First-principles data

DFT (r2SCAN) gives CrAl₄Si₂ in No. 63 a maximum zone-center phonon frequency without the nonanalytic correction of 474 cm⁻¹ and a lowest optical phonon frequency of -30 cm⁻¹. r²SCAN+rVV10 gives Ba₂Pr₇P₆ in No. 166 a maximum zone-center phonon frequency without the nonanalytic correction of 294 cm⁻¹, a lowest optical phonon frequency of 19 cm⁻¹ and a frequency ω for in-phase motion of barium and its periodic copies of 37 cm⁻¹. When CuGaO2 (rhombohedral delafossite, R-3m) is measured, the highest zone-centre phonon is 729 cm⁻¹ (Raman spectroscopy). r²SCAN+U predicts that 2H-CuGaO2 in P63/mmc has a maximum zone-center phonon frequency without the nonanalytic correction of 765 cm⁻¹, an IR intensity ratio I_max/ΣI of 65 %, an IR intensity of the strongest mode of 1365 km/mol per formula unit, a total IR intensity per unit volume of 47.77 km/mol per Å³ and a strongest IR peak wavenumber of 385 cm⁻¹. DFT (r2SCAN) predicts that calcium metavanadate in No. 12 has a maximum zone-center phonon frequency without the nonanalytic correction of 1031 cm⁻¹, an absolute Raman efficiency of the dominant line in the 120–400 cm⁻¹ window of 267.3 10⁻⁹ per cm and steradian, an area of the dominant Raman band in the 120–400 cm⁻¹ window normalised to the whole-spectrum area of 11 % and a total Raman scattering efficiency in the 120–400 cm⁻¹ range (excluding LO modes) of 1192.1 10⁻⁹ per cm and steradian. r²SCAN+U gives CuTaO₃ in No. 167 a maximum zone-center phonon frequency without the nonanalytic correction of 879 cm⁻¹, an IR intensity ratio I_max/ΣI of 25 %, an IR intensity of the strongest mode of 2147 km/mol per formula unit, a total IR intensity per unit volume of 156.97 km/mol per Å³ and a strongest IR peak wavenumber of 308 cm⁻¹. DFT (r2SCAN) gives α-B2O3 in P3121 a maximum zone-center phonon frequency without the nonanalytic correction of 1481 cm⁻¹, a scattering efficiency S of the strongest band at Raman shifts above 50 cm⁻¹ of 18.1 10⁻⁹ per cm and steradian, a strongest-peak-to-total Raman area ratio A_peak/A_total of 19 % and a total Raman dS/dΩ (non-LO modes with ω > 50 cm⁻¹) of 95.9 10⁻⁹ per cm and steradian. r²SCAN+U gives Cu₃Ga₂RhO₆ in No. 193 a maximum zone-center phonon frequency without the nonanalytic correction of 740 cm⁻¹, an IR intensity ratio I_max/ΣI of 38 %, an IR intensity of the strongest mode of 1998 km/mol per formula unit, a total IR intensity per unit volume of 39.53 km/mol per Å³ and a strongest IR peak wavenumber of 490 cm⁻¹. r²SCAN+U predicts that rubidium metatitanate in No. 64 has a maximum zone-center phonon frequency without the nonanalytic correction of 856 cm⁻¹, an IR intensity ratio I_max/ΣI of 31 %, an IR intensity of the strongest mode of 1098 km/mol per formula unit and a total IR intensity per unit volume of 29.92 km/mol per Å³.